Calculated properties

SnIn₄TeSe₄ [R3m]; HSE06; computed direct gap E_g^dir: 0.72 eV
Tc₃ReZrHf [R3m]; r²SCAN; average volume per atom: 17.0 Å³/atom
LuHfFe4 [F-43m], transition: Curie; PBE force theorem, mean field; Curie temperature T_C in the mean-field approximation (force theorem): 1319 K
Ga₂ZnCo₂ [C2/m]; r²SCAN; maximum atomic magnetic moment μ_max: 1.33 μB; magnetic polarization J: 0.00 T; abs(P(E_F)): 0.0 %; energy gain of the FM state over the most stable alternative spin configuration: -34 meV per magnetic atom
Co₆Mn₃Ge₂As [I4/mmm]; r²SCAN; ρ: 8.84 g/cm3; energy relative to competing phases: 11 meV per atom; cohesive energy E_c: 4.31 eV/atom; electronic density of states at the Fermi level N(E_F): 0.25 per eV per atom
In₂ZnIr [P6₃/mmc]; r²SCAN; bulk modulus B_0: 130 GPa
Co₄Cu₃CaO₁₂ [Im3̄], element: Cu; PBEsol, harmonic; PBEsol rms displacement of Cu along one axis at 298 K: 0.059 Å
FeCoK₂O₄ [I4̄]; r²SCAN; formation energy from the elements: -1.63 eV/atom
Cr2Ni3B6 [Amm2]; r²SCAN; ρ: 6.56 g/cm3; energy relative to competing phases: 37 meV per atom; cohesive energy E_c: 5.56 eV/atom; electronic density of states at the Fermi level N(E_F): 0.36 per eV per atom
Rb3CuSnO5 [P21/m]; r²SCAN+rVV10; shear modulus μ: 20 GPa; modulus of elasticity in tension: 50 GPa
HgBaO₂ [P6₃/mmc]; r²SCAN+rVV10; ρ: 6.57 g/cm3; energy relative to competing phases: -127 meV per atom; cohesive energy E_c: 3.96 eV/atom
CrMnTe₂Br [Pnma]; r²SCAN+rVV10; average volume per atom: 26.3 Å³/atom
MgBaSiSe₄ [Ama2]; r²SCAN+rVV10; magnetic moment: 0.00 Bohr magnetons per atom
ThLiTe₂ [Fm3̄m]; PBE; magnetic moment: 0.00 Bohr magnetons per atom
Si₂H₆Se [P4₂nm]; r²SCAN+D4; computed direct gap E_g^dir: 4.55 eV
RbC2O4F [Pmc21]; r²SCAN; computed energy band gap: 5.31 eV
ZnCa₂N₂ [I4/mmm]; r²SCANh; formation energy from the elements: -0.84 eV/atom; vs measured: formation enthalpy -379 kJ/mol (298 K, calorimetry)
strontium nitride hydride [R3̄m]; GW (G₀W₀@r²SCAN); computed energy band gap: 2.98 eV
BeNaRbF₄ [P3]; DD-r²SCANH with spin-orbit coupling; energy by which the lowest direct gap exceeds the band gap with the DD-r2SCANH functional: 0.04 eV
EuFe4Al8 [I4/mmm]; r²SCAN; magnetic moment: 0.07 Bohr magnetons per atom
AlCuTi [Amm2]; r²SCAN; magnetic moment: 0.42 Bohr magnetons per atom
Ba2TaSbO6 [R3]; r²SCANh; average volume per atom: 16.2 Å³/atom
RhPd₂Te₂ [Ibam], nonmagnetic calculation; r²SCAN; formation energy from the elements: -0.38 eV/atom
FeMnO₄ [I4₁md]; r²SCAN+U; maximum atomic magnetic moment μ_max: 3.36 μB; magnetic polarization J: 0.20 T; energy gain of the FM state over the most stable alternative spin configuration: -29 meV per magnetic atom
VMnO₄ [Imma]; r²SCAN; magnetic moment: 0.00 Bohr magnetons per atom
CuCrTe2 [Fd-3m]; r²SCAN; magnetic moment: 0.78 Bohr magnetons per atom
HoRbO₂ [R3̄m]; r²SCAN; formation energy from the elements: -2.99 eV/atom
Th₃C₂S₂ [R3̄m]; HSE06; computed direct gap E_g^dir: 0.46 eV
CdZnCl4 [I-4]; r²SCAN+rVV10; average volume per atom: 26.2 Å³/atom
PaO2F [P3m1]; r²SCAN+rVV10; shear modulus μ: 62 GPa; modulus of elasticity in tension: 165 GPa
VTaMn₂O₆ [Pc]; r²SCAN; magnetic moment: 0.00 Bohr magnetons per atom
U2O5(OH) [C2/m]; r²SCAN+U; ρ: 6.64 g/cm3; energy relative to competing phases: 46 meV per atom